Computed values

DFT-r2SCAN gives Nb3Fe2CoC (#227) a shear modulus of 107 GPa and a Young's modulus of 273 GPa. Measurements on BaFe2(PO4)2 (R-3) find an ordered moment of 5 μB (for Fe, powder neutron diffraction). r²SCAN+U predicts that BaFe2(PO4)2 (#1) has a largest atomic moment of 3.47 μB, a magnetisation of 0.00 T and a lead of parallel spins over the best other order of -8 meV per magnetic atom. HSE06+D3 gives (C2H5ON)(As4O6) (#5) a volume of 13 Å³ per atom. DFT-r2SCAN predicts that Er2Al3N5 (R-3m) has a volume of 10 Å³ per atom. r²SCAN+rVV10 predicts that GeMoO5 (#14) has a density of 5.52 g/cm³, an energy above competing phases of 63 meV/atom and a cohesive energy of 5.42 eV/atom. r²SCAN+rVV10 predicts that ordered InTe0.5S2.5 (#1) has a volume of 25 Å³ per atom. r²SCAN+U gives SrCr3O4 (#223) a shear modulus of 84 GPa and a Young's modulus of 213 GPa. DFT-r2SCAN predicts that Nb2V5O10 (#2) has a net moment per magnetic atom with spins free to turn of 0.00 μB. r²SCANh gives AgBI4 (#82) a formation energy of -0.2 eV per atom. DFT-HSE06 predicts that Li6MgV3O3H6F23 (#146) has a magnetic moment of 0.0 μB per atom. r²SCAN+rVV10 predicts that Cu5InTe4 (#156) has a formation energy of -0.1 eV per atom. DFT-r2SCAN predicts that Ir4Si3 (#62) has a magnetic moment of 0.0 μB per atom. r²SCAN+U predicts that LaMnRhO4 (#129) has a formation energy of -2.2 eV per atom. Experimentally, Zn3N2 (cubic D5_3 type, Ia-3) has a density of 6.22 g/cm³. DFT-r2SCAN gives Zn3N2 (#51) (NSP calculation) a density of 6.40 g/cm³, a cohesive energy of 2.78 eV/atom and a states at Fermi level of 0.006 per eV per atom. DFT-r2SCAN gives CaNi3Se4 (#187) a formation energy of -0.8 eV per atom. PBE0 gives Si9CO20 (#82) a formation energy of -2.7 eV per atom.